Calculations on hexagonal AlCo₅ in #189 (+1% biaxial strain in the (0001) plane) with r2SCAN yield a mean density of states in a window of roughly ±0.2 eV centred on EF of 0.672 states/eV per atom, a degree of spin polarisation around EF of -57.18 % and a highest spin magnetic moment among all atomic sites of 1.810 μB.

Calculations on tetragonal Ir₅Sc₄Y in #123 with vdW-DF-cx yield a calculated energy band gap of 0.00 eV.

Calculations on cubic Rh₄Zr₄SbAs₃ in #215 (-2.25% uniaxial strain along [001]) with PBEsol0 yield a calculated smallest valence-to-conduction band gap at the same k-point of 2.296 eV.

With r2SCAN, we obtain for tetragonal Co₆MnTa in #123 (on the lattice of TaMnRh6) a calculated energy band gap of 0.00 eV.

Calculations on CsHgScF6 in P312 with HSE06 yield a density of 4.246 g/cm3, a ⟨dNN⟩ of 2.178 Å, a lattice parameter along the a axis of 5.975 Å, a c lattice constant of 6.229 Å and an average nearest-neighbor distance at the 6-coordinate Sc site of 2.034 Å.

Calculations on tetragonal PtTiGe in #129 (+2.25% biaxial strain in the (001) plane) with HSE06 yield a mean density of states in a window of roughly ±0.2 eV centred on EF of 0.249 states/eV per atom.

Calculations on Pd3CuSn2Sb6 in R-3 with MACE-MPA-0 (machine-learned potential) yield a volume of 23.5 Å^3/atom.

With PBEsol+D3, we obtain for monoclinic Mg₃LiKO₄ in #8 (remark: doubtful: it includes the strain energy of another functional's geometry) a formation energy from the elements of -2.44 eV per atom.

With SCAN+rVV10, we obtain for monoclinic InAl₃Ga₄As₆Sb₂ in #8 (+1.2% uniaxial strain along [100]) a calculated smallest valence-to-conduction band gap at the same k-point of 0.442 eV.

Calculations on trigonal ScY₃La₂Se₉ in #156 with SevenNet-0+D3(BJ) (machine-learned potential) yield a volume of 26.1 Å^3/atom.

With HSE06, we obtain for Rb2SnSeTe in P21/m a calculated smallest valence-to-conduction band gap at the same k-point of 1.591 eV and a median of the energy distribution of optical transitions of 3.994 eV.

With HSE06, we obtain for tetragonal AuPt₅ in #123 a c33 of 280.7 GPa, a c44 of 32.83 GPa, a Hill-averaged Poisson ratio of 0.421, a longitudinal acoustic velocity (polycrystalline average) of 3.775 km/s, a transverse elastic wave velocity in the polycrystal of 1.392 km/s and a θD from the mean sound velocity of 188.5 K.

Calculations on tetragonal InCuAu₂ in #123 with MACE-MPA-0 (machine-learned potential) yield a shear modulus (VRH average) of 17.04 GPa, a Hill Young's modulus EH of 48.49 GPa, a c11 of 126.8 GPa, a c12 of 86.74 GPa, a c13 of 98.07 GPa and a c33 of 128.0 GPa.

With HSE06+D3, we obtain for triclinic C₁₆H₁₁N₃ in #2 (at 2 GPa) a volume of 8.7 Å^3/atom. When C16H11N3 (P-1) at ambient pressure is measured, the volume is 9.89 Å³/atom (293 K, diffraction).

With EAM (force field), we obtain for tetragonal ZrTa₄ in #87 a c44 of 78.04 GPa, a Hill-averaged Poisson ratio of 0.342, a longitudinal acoustic velocity (polycrystalline average) of 4.289 km/s, a transverse elastic wave velocity in the polycrystal of 2.103 km/s and a θD from the mean sound velocity of 264.6 K.

With r2SCAN, we obtain for tetragonal Ni₄PtRu₂Mn in #123 (remark: doubtful) a volume of 12.7 Å^3/atom.